First-principles data

Compound & Symmetry & System & Theory & Remark & Result & lab value \\
\hline
SnSi4C2Ge3 & Cm & +1% biaxial strain in the (001) plane & DFT-r2SCAN & - & DOS near E$_{F}$ (about ±0.2 eV) 0.035 states/eV per atom; energy difference ΔE with respect to the unstrained lattice 2.411 meV atom⁻¹; mean biaxial stress (tension positive) 2.183 GPa & - \\
Zr4CN & P2/c & - & DFT-PBE & - & DOS near E$_{F}$ (about ±0.4 eV) 0.564 states/eV per atom & - \\
Hf$_{2}$ZrNbN$_{4}$ & Cmmm & -4.5% uniaxial strain along [001], other dimensions held & PET-OMAD-S (machine-learned potential) & - & energy difference ΔE with respect to the unstrained lattice 33.70 meV atom⁻¹; stress along the uniaxial loading direction (positive for tension) -22.89 GPa & - \\
CuTe & - & ultrathin sheet, +1% biaxial strain in its plane & DFT-PBEsol & - & minimum optical phonon frequency ω$_{min}$ at the Γ point (imaginary modes negative) 70.51 cm-1 & - \\
Na2Si2O5 & Ccc2 & -0.5% biaxial strain in the (001) plane & HSE06@PBE & - & computed band gap 6.30 eV & - \\
wurtzite AlN & - & - & PET-OMat-S+D3(BJ) (machine-learned potential) & - & average volume per atom 10.4 A^3/atom & volume = 10.43 Å³/atom (diffraction) \\
TiSi & Cmmm & - & DFT-PBEsol & - & DOS near E$_{F}$ (about ±0.2 eV) 0.566 states/eV per atom; average Fermi velocity 4.451 10⁵ m/s; shear modulus (VRH average) 58.15 GPa; Young's modulus (Voigt–Reuss–Hill average) 153.7 GPa; Poisson's ratio (Hill) 0.322; longitudinal sound velocity v$_{l}$ (polycrystalline) 7.034 km/s & TiSi (Pnma): Young's modulus = 255 GPa (polycrystal, nanoindentation at 50 mN) \\
beta-NiAl & - & at 8 GPa & DFT (LDA) & - & DOS near E$_{F}$ (about ±0.2 eV) 0.380 states/eV per atom; average Fermi velocity 7.748 10⁵ m/s & - \\
NaCdP & P63mc & - & DFT-PBEsol & - & E$_{form}$ -0.25 eV per atom & - \\
ordered In$_{0.625}$Sc$_{0.375}$N & Cmm2 & -1.5% biaxial strain in the (010) plane & DFT-PBEsol & - & lattice parameter a 6.891 Å; b-axis length 7.099 Å; unit-cell edge length c 9.656 Å; calculated density 5.773 g/cm³; mean nearest-neighbor separation 2.109 Å; shortest center-to-vertex distance in the N coordination polyhedron 2.077 Å & - \\
TiAl3-type VPd$_{3}$ & - & -1.2% biaxial strain in the (001) plane & DFT-PBE & - & net magnetization 0.11 Bohr magnetons per atom & - \\
SnSe$_{2}$ & Pa$\bar{3}$ & - & DFT (LDA) & - & computed band gap 0.00 eV & SnSe2 (trigonal, P-3m1): band gap = 0.97 eV \\
CaNi2Se4 & Fd-3m & - & DFT-PBEsol & doubtful: it includes the strain energy of another functional's geometry & E$_{form}$ -0.47 eV per atom & - \\
MgZnSn2O6 & R3 & - & DFT-PBE & doubtful: it includes the strain energy of another functional's geometry & E$_{form}$ -1.78 eV per atom & - \\
CaAgOF & P4/nmm & - & PBE0@PBE & - & computed band gap 2.17 eV & - \\
Zn$_{4}$ZrSb$_{2}$As$_{2}$ & P4/mmm & -1.5% biaxial strain in the (001) plane & DFT-r2SCAN & - & average volume per atom 22.0 A^3/atom & - \\